DFT results

Formula & Symmetry & Case & experiment & Method & Result \\
\hline
NbNaO$_{2}$ & R3m, no. 160 & - & NbNaO2 (P63/mmc): volume = 11.01 Å³/atom (diffraction) & GGA-PBEsol & average volume per atom 10.9 A^3/atom \\
SnPt2Se6 & P-3m1 & +1.5% biaxial strain in the (0001) plane & - & LDA & computed band-gap energy 0.00 eV \\
Zr$_{2}$NS & P6$_{3}$/mmc, no. 194 & constrained to the Zr$_{2}$CS lattice & - & LDA & electronic density of states near the Fermi level (within about 0.2 eV) 0.398 states/eV per atom \\
ZnCN$_{2}$ & R$\bar{3}$m, no. 166 & - & - & vdW-DF3-opt1 & ΔH$_{f}$ -0.10 eV/atom \\
Pb$_{3}$Sn$_{2}$Si$_{3}$ & Cmm2, no. 35 & -1% (001) biaxial strain & - & HSE & electronic density of states near the Fermi level (within about 0.2 eV) 0.088 states/eV per atom; strain-induced change in total energy 1.464 meV atom⁻¹; average in-plane stress (tensile positive) -0.790 GPa \\
Ga$_{2}$MnCr$_{3}$ & P4mm, no. 99 & - & - & MACE-MPA-0 (machine-learned potential) & c$_{44}$ 114.7 GPa; ν (Hill average) 0.210; longitudinal sound speed in the polycrystalline material 5.864 km/s; shear sound speed (polycrystalline) 3.554 km/s; Debye temperature Θ$_{D}$ from the average sound velocity 499.1 K \\
Ir4As4TeSe3 & R3 & - & - & LDA & directionally averaged hole effective mass (harmonic mean) 0.474 mₑ \\
WMoTiC3 & P-6 & - & - & r2SCAN+rVV10 & average volume per atom 10.4 A^3/atom \\